With HSE06, we obtain for a sheet of ZrSnS4 a theoretical band-gap energy of 1.1 eV. Calculations on monoclinic HfTiI₈ (P2, no. 3) with PBE+D3(BJ) yield an average volume per atom of 38 A^3/atom. Calculations on Ga4AlN5 (I-4m2) with PET-MAD-S 1.6 (machine-learned potential) yield an enthalpy of formation of -0.9 eV per atom. Calculations on Ba2CoMoO6 (Fm-3m) with SevenNet-l3i5 (machine-learned potential) yield an average volume per atom of 14 A^3/atom. In the lab, it shows a volume of 13.22 Å³/atom (diffraction). Calculations on tetragonal CoFePt₆ (I4/mmm, no. 139) with PBEsol yield a theoretical band-gap energy of 0.0 eV. Calculations on orthorhombic ZrTi₃Se₈ (Cmmm, no. 65) with r2SCAN+rVV10 yield a density of states within about 0.4 eV of the Fermi energy of 0.223 states/eV per atom. Calculations on cubic perovskite CsCdF₃ (+2% equibiaxial strain in (001)) with SevenNet-0 (machine-learned potential) yield an average volume per atom of 20 A^3/atom. Calculations on InGa3Se4 (P3m1) with PET-MAD-S 1.6+D3(BJ) (machine-learned potential) yield a B_0 of 32 GPa. Calculations on Si with PBE yield a B_0 of 88 GPa. When it is measured, the bulk modulus is 97.9 GPa (298 K, adiabatic, Voigt-Reuss-Hill average). With PBEsol, we obtain for L12-ordered CuAu₃ a density of 17.04 g/cm^3, a mean nearest-neighbour distance of 2.825 Å, a lattice parameter a of 3.996 Å and an avg. NN distance at the Cu site (12 neighbors) of 2.825 Å. Experimentally, it has a = 3.985 Å (cP4). With RPBE, we obtain for tetragonal SnSi₄C₅ (I4̄m2, no. 119) a theoretical band-gap energy of 1.2 eV. Calculations on rhombohedral GeSi₃ (R3m, no. 160) ((0001) biaxial strain, ε_∥ = +2%, ε_⊥ = 0) with Tersoff (force field) yield a lowest zone-center optical phonon frequency (negative if imaginary) of 141.2 cm⁻¹.